| crystal | symmetry | system | expt. | theory | remark | result |
|---|---|---|---|---|---|---|
| Ba2LiO3 | Immm | - | - | MACE-MPA-0 (machine-learned potential) | without LO-TO splitting | highest Γ-point phonon frequency 430 cm-1 |
| L12-ordered Fe3Pt | - | (111) in-plane biaxial strain of +1.5% | unstrained Fe3Pt (Pm-3m): volume = 12.97 Å³/atom (diffraction) | MACE-MPA-0 (machine-learned potential) | - | V/N 13.3 Å³ per atom |